BiSb3Se6 (Pm) was studied in r²SCAN+D3(BJ)+SOC (remark: doubtful: the gap is so narrow that the bands may be crossed or inverted), where its calculated E_gap equals 0.0 eV.
Within HSE06, AuInTeSe (P1) is found to have a calculated E_gap of 1.5 eV.
Within LDA, Cs2ScAlTe4 (cesium scandium aluminum telluride) (No. 5) is found to have a calculated E_gap of 1.8 eV.
Within r2SCAN, VPd2Ni2 (C2/m) is found to have a calculated E_gap of 0.0 eV.
HgTl2SiSe4 (No. 121) (under +3.6% shear between [110] and [001]) was studied in MS2, where its calculated E_gap equals 1.0 eV.
Measurements on Si0.5Ge0.5 (alloy, amorphous) find an optical gap of 1.43 eV (film, hydrogenated a-Si,Ge:H, about 50 at.% Ge, magnetron sputtered, Tauc plot). SiGe (No. 146) (pressure: 5 GPa) was studied in LDA, where its calculated E_gap equals 0.0 eV.
Bi4Sb2S3 (P-3m1) was studied in TASK, where its calculated E_gap equals 0.9 eV.
Within HSE06, AlIn4N4As (No. 44) is found to have a calculated E_gap of 0.0 eV.
Ti2Hf2CN3 (No. 99) was studied in BLYP, where its calculated E_gap equals 0.0 eV.
Hf3GaN2 (Immm) was studied in HSE06, where its calculated E_gap equals 0.0 eV.
Within DSH, TaScCaBaO6 (No. 216) is found to have a calculated E_gap of 6.0 eV.
Experimentally, AgAlSe2 (I-42d) has a band gap of 2.55 eV. Within HSE06, silver aluminium diselenide (No. 166) is found to have a calculated E_gap of 1.8 eV.
When unstrained SnS2 (P-3m1) is measured, the band gap is 2.34 eV (indirect absorption edge at 5-300 K). Within DD-RSH-CAM, 2H-stannic sulfide (+0.8% [11-20] uniaxial strain) is found to have a calculated E_gap of 2.4 eV.
VWS2Se2 (No. 187) was studied in MS-PBEl (remark: doubtful: the gap is so narrow that the bands may be crossed or inverted), where its calculated E_gap equals 0.1 eV.
Experiment gives TeO2 (α, P41212) an optical gap of 3.75 eV. tellurium(IV) oxide (No. 43) was studied in HSE06, where its calculated E_gap equals 4.4 eV.
Within HSE06, Ga4N3As (No. 156) (+3% uniaxial deformation along [1-100], cell otherwise fixed) is found to have a calculated E_gap of 0.0 eV.